Calculated properties

crystal & symmetry & case & method & remark & result & measured \\
\hline
Nb-Ru-Al compound NbRu4Al3 & #65 & - & r2SCAN-L & doubtful: it includes the strain energy of another functional's geometry & relative energy E_rel (reference: P4/mmm ordering) 9.972 meV per atom & - \\
yttrium niobium oxide Y3NbO7 & #63 & - & r2SCAN meta-GGA & - & calculated VBM–CBM gap 3.33 eV & - \\
MgSiSbAs & #24 & - & PBE0 & - & calculated Eg (direct) 1.872 eV & - \\
Ni-Ru compound NiRu7 & #187 & - & WC & - & calculated VBM–CBM gap 0.00 eV & - \\
ordered Mg0.5Zn0.5S & #156 & - & GW (G0W0 from HSE06) & - & calculated VBM–CBM gap 4.50 eV & - \\
Ti-V-W-Co compound TiVWCo9 & #160 & under biaxial strain of -1.2% in the (11-20) plane & r2SCAN meta-GGA & - & lattice parameter a 4.968 Å; lattice constant c 18.00 Å; calculated density 10.42 g cm⁻³; average distance from each atom to its closest neighbor 2.420 Å; distance from tungsten to the closest atom in its first coordination shell 2.478 Å; largest W–ligand distance in the first coordination shell 2.524 Å & - \\
plutonium chloride PuCl3 & - & 2D slab & GGA-PBEsol & - & average distance from each atom to its closest neighbor 2.752 Å; thickness t measured between outermost atomic centres 4.075 Å; lattice parameter a 3.846 Å; unit-cell edge length b 8.443 Å; mean first-shell distance ⟨R⟩ for the Cl site 3.077 Å & - \\
nickel oxide Ni5O8 & #216 & - & PET-OMat-S (machine-learned potential) & without LO-TO splitting & ω_max(Γ) 616 1/cm & - \\
ZrMn2Pd9 & P4/mmm & - & WC & doubtful: it includes the strain energy of another functional's geometry & E_f -0.43 eV atom⁻¹ & - \\
Hf-Mo-Ni compound Hf5MoNi4 & #123 & - & GGA-PBEsol & - & electronic density of states near the Fermi level (within about 0.2 eV) 0.925 states/eV per atom; Hill-averaged shear modulus GH 49.86 GPa; modulus of elasticity (Hill average) 135.8 GPa; elastic constant C11 233.2 GPa; elastic constant C12 136.1 GPa; elastic constant C13 129.3 GPa & - \\
HfRh5 & Cmmm & at 6 GPa & r2SCAN meta-GGA & - & average volume per atom 14.3 A^3/atom & - \\
chalcopyrite MgSiP2 & #122 & uniaxial ε_[110] = -4.5%, ε⊥ = 0 & GGA-PBEsol & - & CBM effective mass 0.34 mₑ & - \\
HT-TiPtGe & #62 & - & HSE06 hybrid DFT & - & E_f -0.93 eV atom⁻¹ & - \\
PmPo & Fm-3m & - & GGA-PBEsol & without LO-TO splitting & ω_max(Γ) 132 1/cm & - \\
Hg3Zn3S4Te2 & #156 & - & PET-OMat-S (machine-learned potential) & - & average volume per atom 26.3 A^3/atom & - \\
Cr-Rh-Pt compound Cr2Rh5Pt & #139 & - & PET-OMat-S (machine-learned potential) & - & lowest Γ-point phonon frequency excluding acoustic modes (imaginary reported as negative) 77.89 1/cm & - \\
Mn-Pd compound MnPd7 & #65 & - & PET-OMat-S (machine-learned potential) & - & Hill-averaged shear modulus GH 48.89 GPa; modulus of elasticity (Hill average) 130.4 GPa; Poisson's ratio (Voigt–Reuss–Hill average) 0.334; longitudinal wave speed cL in a polycrystal 4.228 km/s; polycrystalline shear wave velocity 2.113 km/s; Debye temperature from elastic wave velocities 285.1 K & - \\
cesium thallium chloride Cs2TlCl5 & #107 & +1.5% uniaxial strain parallel to [110] & DFT-LDA & - & hole effective mass (harmonic mean over directions) 1.545 mₑ; strain energy 0.351 meV per atom; σ (uniaxial, tension positive) 0.234 GPa & - \\
CuAl & Pm-3m & - & r2SCAN meta-GGA & - & average volume per atom 12.9 A^3/atom & CuAl (C2/m): volume = 14.03 Å³/atom (diffraction) \\
ordered NbNiGe0.5Si0.5 & #26 & - & GGA-PBEsol & - & electronic density of states near the Fermi level (within about 0.4 eV) 0.617 states/eV per atom & - \\
Mn7Ru & I4/mmm & - & MACE-MPA-0 (machine-learned potential) & not the ground state; without LO-TO splitting & ω_max(Γ) 169 1/cm & - \\
NbMoS4 & R3m & at 4.5 GPa & GFN1-xTB (tight binding) & - & average volume per atom 15.7 A^3/atom & - \\
Sc2SeTe2 & R-3m & +1.6% biaxial strain in the (0001) plane & DFT-LDA & - & calculated VBM–CBM gap 0.24 eV & - \\
rubidium yttrium oxide RbYO2 & #166 & under +1.12% shear between [11-20] and [1-100] & SevenNet-0 (machine-learned potential) & - & strain energy 0.377 meV per atom; τ 0.612 GPa & - \\